According to r²SCAN, Cu2Sb (P4/nmm) has a volume per atom of 16.1 Å³ per atom. Experiment gives Cu2Sb (P4/nmm) a volume of 16.28 Å³/atom (diffraction).
According to r²SCAN+rVV10, cubic Ag3NbTe4 (P-43m) has a volume per atom of 31.8 Å³ per atom.
At the r²SCAN level, tetragonal YBi2O4Br (P4/mmm) shows a volume per atom of 17.4 Å³ per atom. Measurements on YBi2O4Br (P4/mmm) find a volume of 17.10 Å³/atom (diffraction).
At the r²SCAN level, orthorhombic Ni4GeSi (Pmn21) shows a volume per atom of 11.1 Å³ per atom.
According to r²SCAN, orthorhombic LaPd (Cmcm) has a volume per atom of 25.6 Å³ per atom.
According to optB86b-vdW, trigonal tin diselenide (P-3c1) has a volume per atom of 27.8 Å³ per atom. In experiments on SnSe2 (P-3m1), the volume is 25.73 Å³/atom (diffraction).
At the GGA-PBE level, LiBa2Pt2 (Immm) shows a volume per atom of 26.3 Å³ per atom.
According to GGA-PBEsol, orthorhombic TlPbErO3 (Pnma) has a volume per atom of 17.5 Å³ per atom.
According to r²SCAN, tetragonal copper manganese arsenide has a volume per atom of 15.1 Å³ per atom.
According to r²SCAN, rhombohedral Y3S2F5 (R-3m) has a volume per atom of 17.6 Å³ per atom.
At the r²SCAN level, LiPa9 (C2/m) shows a volume per atom of 24.3 Å³ per atom.
According to r²SCAN+rVV10, ZnWO4 (P2/c) has a volume per atom of 10.8 Å³ per atom. As measured, it has a volume of 11.03 Å³/atom (diffraction).